Task: estimate the GAM result for O6 Ru2 Sr1 [P-31m] (-0.8% (10-10) biaxial strain) (remark: without LO-TO splitting).
Answer: highest zone-center phonon frequency 620 cm-1
In the lab, unstrained O6 Ru2 Sr1 (layered hexagonal, Ru honeycomb, P-31m) shows a highest zone-centre phonon of 632.5 cm⁻¹ (powder, 300 K, polarized Raman).

Task: estimate the r2SCAN result for BeLiVO4 [I-4] (remark: without LO-TO splitting).
Answer: highest zone-center phonon frequency 890 cm-1

Task: estimate the PBEsol result for Al3 As2 Ga1 P2 [Amm2] (at p = 4 GPa) (remark: without LO-TO splitting).
Answer: highest zone-center phonon frequency 446 cm-1

Task: estimate the HSE06 result for NiAs-type SnCu [P63/mmc] (remark: without LO-TO splitting).
Answer: highest zone-center phonon frequency 226 cm-1